With r²SCAN+rVV10, we obtain for Cs2AgLaCl6 (Fm-3m) a volume per atom of 32 Å3/atom. Calculations on cubic Cl2RbTl (Fm-3m, cubic) with r2SCAN meta-GGA yield a volume per atom of 29 Å3/atom. Calculations on tetragonal H4I4PTl (I4_1/a, tetragonal) with HSE06+D3 yield a volume per atom of 28 Å3/atom. Calculations on orthorhombic LuPt2Th (Amm2, orthorhombic) with r2SCAN meta-GGA yield a volume per atom of 23 Å3/atom. Calculations on monoclinic palladium diantimonide (C2/m, monoclinic) (spin polarisation off) with r2SCAN meta-GGA yield a volume per atom of 26 Å3/atom. When PdSb2 (Pa-3) is measured, the volume is 22.45 Å³/atom (diffraction). Calculations on Cs2S (Fm-3m) with r²SCAN+rVV10 yield a volume per atom of 44 Å3/atom. When Cs2S (Pnma) is measured, the volume is 39.93 Å³/atom (diffraction). Calculations on hexagonal PbYb2 (P6_3/mmc, hexagonal) with r2SCAN meta-GGA yield a volume per atom of 29 Å3/atom. When PbYb2 (Pnma) is measured, the volume is 31.09 Å³/atom (diffraction). Calculations on Ba4As2O (I4mm) with r²SCAN+rVV10 yield a volume per atom of 32 Å3/atom. With r2SCAN meta-GGA, we obtain for triclinic FeNa3O3 (P-1, triclinic) a volume per atom of 14 Å3/atom. In experiments on FeNa3O3 (Cc), the volume is 14.05 Å³/atom (diffraction). With DFT (PBE), we obtain for ScRh2Sn (Fm-3m) a volume per atom of 17 Å3/atom. Calculations on monoclinic As2KTe (P2_1/m, monoclinic) with r²SCANh yield a volume per atom of 33 Å3/atom. With r2SCAN meta-GGA, we obtain for cubic IrLuSnZn (F-43m, cubic) a volume per atom of 18 Å3/atom. Calculations on wurtzite ZnSe (P63mc) with DFT (PBE) yield a volume per atom of 24 Å3/atom. Experimentally, it has a volume of 22.39 Å³/atom (diffraction). Calculations on orthorhombic N4Ta2Th (Cmcm, orthorhombic) with r2SCAN meta-GGA yield a volume per atom of 12 Å3/atom. With r²SCANh, we obtain for CuFe(CO3)2 (P-1) a volume per atom of 9 Å3/atom. With r2SCAN meta-GGA, we obtain for hexagonal BGdW (P-62m, hexagonal) a volume per atom of 17 Å3/atom. With r2SCAN meta-GGA, we obtain for Sc3GaC (Cmcm) a volume per atom of 18 Å3/atom. With r2SCAN meta-GGA, we obtain for trigonal Eu2F6Mg (P-3, trigonal) a volume per atom of 13 Å3/atom. Calculations on GeAs2Te4 (C2/m) with vdW-DF3-opt2 yield a volume per atom of 28 Å3/atom. With r2SCAN meta-GGA, we obtain for tetragonal B2BeS4 (P4_2/m, tetragonal) a volume per atom of 24 Å3/atom. With r2SCAN meta-GGA, we obtain for orthorhombic CoMnS2 (Pmc2_1, orthorhombic) a volume per atom of 20 Å3/atom. With r²SCAN+U, we obtain for Li5Fe3Si2O10 (P1) a volume per atom of 9 Å3/atom. With r2SCAN meta-GGA, we obtain for orthorhombic IrRhY (Cmcm, orthorhombic) (spin polarisation off) a volume per atom of 18 Å3/atom. Calculations on orthorhombic F5LaOV2 (Fdd2, orthorhombic) with r2SCAN meta-GGA yield a volume per atom of 15 Å3/atom. Calculations on tetragonal AuRb5Sn4 (I-4, tetragonal) with r2SCAN meta-GGA yield a volume per atom of 44 Å3/atom. Calculations on SmS (Fm-3m) with DFT (PBE) yield a volume per atom of 23 Å3/atom. In experiments on SmS (Fm-3m), the volume is 23.15 Å³/atom (diffraction). Calculations on monoclinic CsS2Sb (P2_1/c, monoclinic) with r²SCAN+rVV10 yield a volume per atom of 32 Å3/atom. In the lab, it shows a volume of 32.64 Å³/atom (diffraction). Calculations on cubic CuFe5O8 (F-43m, cubic) with r2SCAN meta-GGA yield a volume per atom of 11 Å3/atom. With r2SCAN meta-GGA, we obtain for tetragonal Cu4S3Tl (P4/mmm, tetragonal) a volume per atom of 18 Å3/atom. With r2SCAN meta-GGA, we obtain for orthorhombic CaCu4Y (Imm2, orthorhombic) a volume per atom of 18 Å3/atom. Calculations on TbZnSn (P63mc) with r2SCAN meta-GGA yield a volume per atom of 23 Å3/atom. Calculations on rhombohedral Mn2NiO6V (R-3, rhombohedral) with r²SCAN+rVV10 yield a volume per atom of 10 Å3/atom.